When O6 Si2 Sn1 Zn1 (C2/c, no. 15) ((100) in-plane biaxial strain of +1.5%) is calculated with HSE06@PBE, the calculated band gap is 4.22 eV.
When cubic titanium(IV) oxide (Fm$\bar{3}$m, no. 225) (pressurized to 6 GPa) is calculated with rigid-ion Morse (force field), the volume is 9.7 Å³/atom. Experiment gives TiO2 (P42/mnm) at ambient pressure a volume of 10.41 Å³/atom (diffraction).
We ran Stillinger-Weber (force field) on Cd1 Se6 Zn5 (P3m1, no. 156) and found that its elastic constant C44 is 24.31 GPa.
When Ca2Cl3Br (P3m1) is calculated with PBE+D3(BJ), the mean electron mass is 1.01 m_e.